- Be1 Mg1 Te4 Zn2 [P3m1], neutral missing tellurium atom (next to 3 Mg and 1 Zn), 32-atom supercell, referenced to the pure elements: DFT-HSE06 (remark: doubtful: it includes the strain energy of another functional's geometry) formation energy 3.21 eV
- Ba2 S3 Sr1, (100) surface slab, approximately 11 Å thick, {110} in cubic notation, with calcium replacing the outermost barium: DFT-HSE06 electron affinity 2.26 eV
- In1 Sc1 Te3 [Cmc21], two-dimensional crystal, layer number N = 1: DFT-r2SCAN calculated smallest direct gap 1.008 eV
- Hf1 N1 Zr2 (100) [Cmc21], 6.4 Å thick: DFT-r2SCAN density of states within about 0.2 eV of the Fermi level 0.834 states/eV per atom
- Cu1 I2 O6 [P21], oxygen-site nitrogen (site 3 of 6), 1 out of 24: DFT-HSE06 (remark: doubtful: it includes the strain energy of another functional's geometry) substitution energy 4.38 eV
- Hf1 Se7 Te3 Zr4 [P3m1]: HSEsol+SOC (remark: doubtful: the average over energy may be far from the value at the Fermi level itself, and can even change the other way) density of states within about 0.4 eV of the Fermi level 0.169 states/eV per atom
- CaPt2ZnSi [P4/nmm], neutral Zn interstitial, 30-atom cell: DFT-PBEsol density of states within about 0.4 eV of the Fermi level 0.427 states/eV per atom
- Ba1 O6 Pb1 Zr2 [Imm2]: DFT-HSE06 calculated band gap 4.76 eV
- Cu2 Hf1 Se3 [C2/m]: DFT-PBEsol calculated band gap 0.37 eV
- Mo1 S1 Se9 Ta4 [Cm], selenium-site antimony (site 9 of 9), 1 out of 27: rVV10 substitution energy 1.77 eV
- Al1 Cu3 In2 Y3 [Amm2]: optB88-vdW density of states within about 0.4 eV of the Fermi level 0.531 states/eV per atom
- Co1 Ge1 Mg1 (100) [P4/nmm], 5.8 Å thick: DFT-r2SCAN mean distance to the nearest neighbour 2.446 Å, distance between the film's outermost nuclei 4.150 Å, shortest distance between two atoms 2.297 Å
- B2 nickel monoaluminide [Pm-3m]: DFT-HSE06 density of states within about 0.4 eV of the Fermi level 0.283 states/eV per atom
- Y3CuO6 [P-1], (110) surface, 5.8 Å film: r²SCAN+D3(BJ) calculated smallest direct gap 1.304 eV
- Al1 Ni2 Pt6, (001) surface slab, film thickness ~8 Å, plane indexed on the ordered lattice: DFT-r2SCAN density of states within about 0.2 eV of the Fermi level 0.952 states/eV per atom, spin polarisation near the Fermi level -26.69 %, largest spin moment on one atom 0.855 μB
- Ag4 Al3 (010) [Cm], 4.4 Å thick: HISS (remark: doubtful: it includes the strain energy of another functional's geometry) surface energy 1.02 J/m²
- Cs1 N4 Nb1 Rb1 V1 [F-43m]: DFT-HSE06 longitudinal speed of sound in a polycrystal 6.077 km/s, transverse speed of sound in a polycrystal 2.968 km/s, elastic Debye temperature 369.2 K
- Sc6PtTe2 [P-62m]: mTASK density of states within about 0.2 eV of the Fermi level 0.901 states/eV per atom
- Hf2 S8 Sn1 V1 [P2/m], two-dimensional crystal, layer number N = 1: DFT-r2SCAN largest spin moment on one atom 1.077 μB
- Bi4 Mg1 O8 [P-1], neutral missing bismuth atom (site 1 of 3), 26-atom host supercell: DFT-PBEsol (remark: doubtful) calculated widest gap near the Fermi level 0.452 eV
- La2Pd6B [R-3m], (0001) surface, 5.1 Å film: DFT-PBEsol surface energy 1.04 J/m²
- Ag1 F5 Fr1 (100) [C2/m], 8.9 Å thick: DFT-HSE06 density of states within about 0.2 eV of the Fermi level 0.060 states/eV per atom
- ordered Si0.5Sn0.5 [F-43m], tin-site antimony, 1 out of 16: vdW-DF-cx calculated widest gap near the Fermi level 0.223 eV, calculated gap between filled and empty levels 0.000 eV
- Fe2Co3Ge [P-3m1], (10-10) surface, 10.3 Å film: DFT-HSE06 density of states within about 0.2 eV of the Fermi level 0.173 states/eV per atom, spin polarisation near the Fermi level 28.96 %, largest spin moment on one atom 3.312 μB
- CuPb2 [Fm-3m]: DFT-PBEsol volume 24.5 Å³ per atom
- Ba3 O2 S3 Si1 [Cmm2]: PBEsol+D4 volume 24.3 Å³ per atom
- Sr2RuGa3 [P63/mmc], neutral Ru vacancy, 36-atom cell: HSE03 density of states within about 0.4 eV of the Fermi level 0.534 states/eV per atom
- Al2 Cu1 Hf2 Ni3 (11-20) [P3m1], 6.1 Å thick: DFT-PBEsol work function 4.56 eV
- Ag2 Ti3 V1 Zr6 [I4mm]: DFT-PBEsol (remark: doubtful) largest spin moment on one atom 0.633 μB
- platinum diarsenide [Pa-3]: PET-OMAD-S (machine-learned potential) volume 17.9 Å³ per atom [lab value: volume = 17.70 Å³/atom (diffraction)]
- C1 N2 Zr8 [C2/m]: PET-OMAD-S (machine-learned potential) (remark: without LO-TO splitting) highest zone-center phonon frequency 613 cm⁻¹
- Ca1 La2 Ni2 (100) [Cmmm], 6.2 Å thick: r²SCAN+rVV10 surface energy 0.99 J/m²